DFT results

crystal	symmetry	case	functional	remark	theoretical VBM–CBM gap [eV]	measured
Au3VSe4	P-43m	-	SCAN	-	0.60	-
gamma-TaNO	-	-	hybrid DFT (HSE06)	-	3.36	optical gap 2.15 eV (roughly, at an unstated temperature)
Cd4ZnS4Se	R3m	+1.2% equibiaxial strain in (0001)	hybrid DFT (HSE06)	-	2.08	-
BiGaSeO6	P312	on the lattice of BiGaTeO6	WC	-	1.41	-
2H-MoTe2	-	under uniaxial strain of +1.5% in the [1-100] direction	HSE12s	-	0.98	unstrained MoTe2 (P63/mmc): band gap 1.0 eV (indirect, bulk)
FeAs2O	Pmc2_1	-	rVV10	doubtful: the gap is so narrow that the bands may be crossed or inverted	0.14	-
rhombohedral BaBiO3	R-3	+0.8% uniaxial strain along [0001]	DFT (PBEsol)	doubtful: the gap is so narrow that the bands may be crossed or inverted	0.08	-
SbAs2P9	P1	-	rVV10	-	0.00	-
Ba2MgCrO6	I4/mmm	in the unit cell of Sr2MgCrO6	DFT (r2SCAN)	-	0.78	-
HfZr2S6	C2/m	-	DD-r2SCANH	-	1.86	-
Ni2Ga2Si	C2/m	-	DFT (PBEsol)	-	0.00	-
BeCdO2	I-42d	under uniaxial strain of +1% in the [100] direction	DD-PBE0	-	3.22	-
Cd2Sn2PSb3	C2	-	TM	doubtful: the gap is so narrow that the bands may be crossed or inverted	0.02	-
CuCd2GaS4	I-4	in the unit cell of CuHg2GaS4	HISS	-	2.44	-
PbZn3TeS3	Pm	-	hybrid DFT (HSE06)	-	2.06	-
RbIrF6	R-3m	in the unit cell of KIrF6	DFT (r2SCAN)	-	0.35	-
MgLa2Al	Fm-3m	-	OFR2	-	0.00	-
HgZnCdSe3	Cc	-	r2SCAN+D3(BJ)-ATM	-	0.62	-
EuSn2	P-3m1	-	DFT (r2SCAN)	doubtful: it relaxed to a cell whose proportions differ from the given one's by over 8%	0.00	-
NaK2Cl3	I4/mmm	-	hybrid DFT (HSE06)	-	6.21	-
Sr2SH2	I4/mmm	-	DFT (LDA)	-	2.40	-
B3 MgTe	-	-	hybrid DFT (HSE06)	-	3.25	band gap 3.6 eV
InGaS2Se	Cmc2_1	under uniaxial strain of -1.5% in the [010] direction	HSE06+D3(BJ)	-	2.38	-
zincblende BeTe	-	-	PBEsol+SOC	-	1.56	band gap 2.8 eV (indirect)